formula	space group	case	theory	remark	result	lab value
BaZnIn	C2/m, No. 12	-	LDA	-	density of electronic states g(E) within roughly 0.2 eV on either side of the Fermi level 0.815 states/eV per atom	-
V₂Cu₃Ni₃	Pmmm, No. 47	uniaxially strained by +1.2% along [010]	TASK	-	density of electronic states g(E) within roughly 0.2 eV on either side of the Fermi level 1.014 states/eV per atom; degree of spin polarisation around E_F 90.60 %; maximum site-projected spin moment 2.157 Bohr magnetons	-
CrNiAl₂	P4/mmm, No. 123	-	r2SCAN	-	density of electronic states g(E) within roughly 0.2 eV on either side of the Fermi level 0.417 states/eV per atom; average Fermi velocity 4.661 10⁵ m/s; degree of spin polarisation around E_F -24.61 %; maximum site-projected spin moment 2.475 Bohr magnetons	-
Mn4PdNi	Amm2	-	TASK	-	density of electronic states g(E) within roughly 0.2 eV on either side of the Fermi level 1.059 states/eV per atom	-
Sc₅PSe₄	I4/m, No. 87	-	WC	-	density of electronic states g(E) within roughly 0.2 eV on either side of the Fermi level 0.512 states/eV per atom	-
MoSi2	P4/mmm	-	MVS	-	density of electronic states g(E) within roughly 0.2 eV on either side of the Fermi level 0.540 states/eV per atom; average Fermi velocity 3.271 10⁵ m/s	-
Sc3Mn2Ag	P4/mmm	-	PBEsol+SOC	-	density of electronic states g(E) within roughly 0.2 eV on either side of the Fermi level 1.158 states/eV per atom; maximum site-projected spin moment 1.908 Bohr magnetons; max. abs. orbital moment on a single atom 0.014 Bohr magnetons	-
Ti₃Co₂Au₃	P6̄2m, No. 189	strained +1.12% in shear between [112̄0] and [0001]	r2SCAN	-	density of electronic states g(E) within roughly 0.2 eV on either side of the Fermi level 0.693 states/eV per atom; elastic strain energy 0.348 meV/atom; shearing stress 0.679 GPa	-
La₂Cu₃Al₄Ge	P4̄m2, No. 115	with the lattice vectors of La₂Au₃Al₄Ge	HSE06	-	density of electronic states g(E) within roughly 0.2 eV on either side of the Fermi level 0.335 states/eV per atom	-
W₂MoO₆	P3̄1m, No. 162	-	HSE03	doubtful: the average over energy may be far from the value at the Fermi level itself, and can even change the other way	density of electronic states g(E) within roughly 0.2 eV on either side of the Fermi level 0.269 states/eV per atom	-
Sc₂HfTiRu₂Co₂	P4mm, No. 99	strained +3.38% in shear between [001] and [110]	PBEsol	-	density of electronic states g(E) within roughly 0.2 eV on either side of the Fermi level 0.405 states/eV per atom; maximum site-projected spin moment 0.001 Bohr magnetons; elastic strain energy 3.238 meV/atom; shearing stress 2.059 GPa	-
Mn₂AlB₂ MAB phase	-	(100) plane strained biaxially by +2.4%	PBEsol+SOC	-	density of electronic states g(E) within roughly 0.2 eV on either side of the Fermi level 0.530 states/eV per atom; maximum site-projected spin moment 0.496 Bohr magnetons; max. abs. orbital moment on a single atom 0.007 Bohr magnetons	unstrained Mn2AlB2 (Cmmm): ordered moment = 0.71 μB (for Mn, 1.6 K, neutron powder diffraction)
Hf₂Pt₂Co₂ZnGa	P4̄m2, No. 115	at a pressure of 4.5 GPa	r2SCAN	-	density of electronic states g(E) within roughly 0.2 eV on either side of the Fermi level 0.228 states/eV per atom; degree of spin polarisation around E_F 96.70 %; maximum site-projected spin moment 1.539 Bohr magnetons	-
ScRh₄Al₃	R3̄m, No. 166	-	PBEsol	-	density of electronic states g(E) within roughly 0.2 eV on either side of the Fermi level 0.263 states/eV per atom; VRH shear modulus G 97.51 GPa; Hill Young's modulus E_H 250.7 GPa; C11 326.6 GPa; C12 129.3 GPa; C13 128.3 GPa	-
MoReTe₄	P6̄m2, No. 187	-	LAK	-	density of electronic states g(E) within roughly 0.2 eV on either side of the Fermi level 0.606 states/eV per atom	-
Au₄B	R3̄m, No. 166	(0001) plane strained biaxially by -1.6%	PBEsol	-	density of electronic states g(E) within roughly 0.2 eV on either side of the Fermi level 0.355 states/eV per atom; elastic strain energy 4.288 meV/atom; mean biaxial stress (tension positive) -2.698 GPa	-
Zr₂AlO	P6₃/mmc, No. 194	with the lattice vectors of Ti₂AlO	PBEsol	-	density of electronic states g(E) within roughly 0.2 eV on either side of the Fermi level 0.545 states/eV per atom; VRH shear modulus G 119.9 GPa; Hill Young's modulus E_H 321.2 GPa; C11 421.1 GPa; C12 241.5 GPa; C13 304.6 GPa	-
V3Al2C2N3	R3m	-	AM05	-	density of electronic states g(E) within roughly 0.2 eV on either side of the Fermi level 0.377 states/eV per atom	-
ordered Mg₀.₂₅Zn₀.₇₅Co	P4/mmm, No. 123	-	TM	-	density of electronic states g(E) within roughly 0.2 eV on either side of the Fermi level 0.866 states/eV per atom; degree of spin polarisation around E_F -72.54 %; maximum site-projected spin moment 1.521 Bohr magnetons	-
In₂S₂Te	R3m, No. 160	uniaxially strained by -2.25% along [0001]	LDA	-	density of electronic states g(E) within roughly 0.2 eV on either side of the Fermi level 0.251 states/eV per atom	-
Fe₅Pt₃	I4/mmm, No. 139	with the lattice vectors of Fe₅Co₃	PBEsol+SOC	-	density of electronic states g(E) within roughly 0.2 eV on either side of the Fermi level 1.360 states/eV per atom; maximum site-projected spin moment 2.492 Bohr magnetons; max. abs. orbital moment on a single atom 0.080 Bohr magnetons	-
CoIr₃Ge₂	P6̄m2, No. 187	at a pressure of 8 GPa	PBEsol	-	density of electronic states g(E) within roughly 0.2 eV on either side of the Fermi level 0.590 states/eV per atom	-
NpTe₂	P4/nmm, No. 129	-	WC	-	density of electronic states g(E) within roughly 0.2 eV on either side of the Fermi level 2.433 states/eV per atom; degree of spin polarisation around E_F 92.74 %; maximum site-projected spin moment 3.756 Bohr magnetons	-
NbSe2	P42/mnm	-	HSE06	-	density of electronic states g(E) within roughly 0.2 eV on either side of the Fermi level 0.450 states/eV per atom	-